SevenNet-l3i5 (machine-learned potential) predicts that AgHfLaN in Cmcm has an E_f of -0.90 eV/atom.
Experimentally, unstrained GeO2 (P42/mnm) has a volume of 9.26 Å³/atom (diffraction). rigid-ion Morse (force field) predicts that alpha-PbO2-type GeO2 in Pbcn (-3% biaxial strain parallel to (010)) has a mean atomic volume of 9.0 A^3/atom.
r²SCAN predicts that CmO2 in Fm-3m (-1.5% biaxial strain parallel to (111)) has a max. atomic spin moment m_s of 5.944 μ_B, an E_strained − E_unstrained of 4.084 meV atom⁻¹ and an average in-plane normal stress (+ tensile, − compressive) of -3.350 GPa.
GGA-PBEsol gives ordered Ta0.5Nb0.5W3 in P4/mmm an E_f of -0.08 eV/atom.
GGA-PBEsol predicts that WCuSe4 in P2/c has a mean atomic volume of 19.4 A^3/atom.
r²SCAN gives Bi2Se3 in P2_1/m a photon energy at which the absorption coefficient reaches 10 μm⁻¹ of 1.789 eV, a power reflection coefficient at 589 nm of 45.60 %, a refractive index at a wavelength of 589 nm of 4.975, an extinction coefficient at 589 nm of 0.938, a refractive index at a wavelength of 193 nm of 0.914 and an extinction coefficient at 193 nm of 1.309.
GGA-PBEsol predicts that MgPd2Y3 in P4/mmm (in the unit cell of Y3Pd2Al) has an average DOS within approximately ±0.2 eV of the Fermi level of 0.740 states/eV per atom.
r²SCAN gives Rb2Li4UO6 in P-3m1 a mean atomic volume of 14.0 A^3/atom.
rSCAN predicts that KLaTi2O6 in Fm-3m (remark: doubtful: it includes the strain energy of another functional's geometry) has a ΔE (vs. Amm2 phase) of 49.46 meV atom⁻¹.
PBEsol+DMFT predicts that CrMn3S6 in R-3 has a largest persistent d-electron local moment in the paramagnet of 2.612 μ_B and a maximum short-time (τ = 0) d-shell moment of 2.988 μ_B.
DFT-LDA gives ZnK2H4 in I4/mmm a CBM effective mass of 0.35 m_e.
Measurements on Bi2LaO4Cl (P21/c) find a band gap of 2.79 eV (powder, optical absorption edge). HISS gives Bi2LaO4Cl in P4/mmm a calculated lowest direct bandgap of 3.168 eV.
r2SCAN+D3(BJ) gives C24H20ClNO2Te2 in P-1 a calculated lowest direct bandgap of 0.875 eV.
r²SCAN gives Nb3Co8Zn in P3m1 an average DOS within approximately ±0.4 eV of the Fermi level of 1.105 states/eV per atom, a spin polarisation near the Fermi level of -21.37 % and a max. atomic spin moment m_s of 1.543 μ_B.
PET-OMat-S (machine-learned potential) gives Co2TaAl in P4/mmm (on the lattice of Ti2TaAl) a single-crystal elastic constant C44 of 29.98 GPa, a ν_VRH of 0.216, a v_L (polycrystal) of 3.147 km/s, a transverse acoustic velocity v_T in polycrystalline form of 1.894 km/s and a Debye temperature from elastic wave velocities of 242.2 K.
PET-OMAD-S (machine-learned potential) predicts that AlGaIn2As4 in P3m1 has a G_Hill of 28.95 GPa, a Young's modulus (Voigt–Reuss–Hill average) of 74.63 GPa, a single-crystal elastic constant C11 of 99.34 GPa, a single-crystal elastic constant C12 of 43.74 GPa, a single-crystal elastic constant C13 of 31.20 GPa and a single-crystal elastic constant C33 of 119.4 GPa.
N12 predicts that SnFeMn in Pnma has an average DOS within approximately ±0.4 eV of the Fermi level of 0.852 states/eV per atom, a spin polarisation near the Fermi level of -38.10 % and a max. atomic spin moment m_s of 2.637 μ_B.
r2SCANh gives Ta2VO6 in P42/mnm (+2% biaxial strain in the (100) plane) (remark: not the ground state) a magnetic moment of 0.33 Bohr magnetons per atom.
DFT-LDA predicts that Y2ScGaN4 in Cmmm (on the lattice of Y2ScInN4) has a calculated lowest direct bandgap of 0.453 eV.
TPSS predicts that VHfO4 in P-42_1m (in the unit cell of HfNbO4) has a magnetic moment of 0.17 Bohr magnetons per atom.
In experiments on O2 (solid, Pm-3n) at ambient pressure, the density is 1.359 g/cm³ (54.36 K, solid at melting point). r2SCAN+D3(BJ) gives O in C2/m (at p = 4.5 GPa) an a of 7.820 Å, a b lattice parameter of 5.642 Å, a cell parameter along the c axis of 3.885 Å, a volumetric mass density of 2.731 g/cm3, a mean nearest-neighbor separation of 1.219 Å and a minimum first-shell coordination distance d_min of O of 1.219 Å.
HSE gives Be3Cd5S7Te in Cm (ε_[010] = -1%, uniaxial) a first-shell Be bond distance (max.) of 2.392 Å and an average lateral strain of 0.280 %.
rigid-ion Morse (force field) predicts that TiGeO4 in C2/m has a mean atomic volume of 10.8 A^3/atom.
Stillinger-Weber (force field) gives Hg2Cd2SSe3 in P3m1 a single-crystal elastic constant C44 of 23.34 GPa, a ν_VRH of 0.295, a v_L (polycrystal) of 3.624 km/s, a transverse acoustic velocity v_T in polycrystalline form of 1.955 km/s and a Debye temperature from elastic wave velocities of 216.2 K.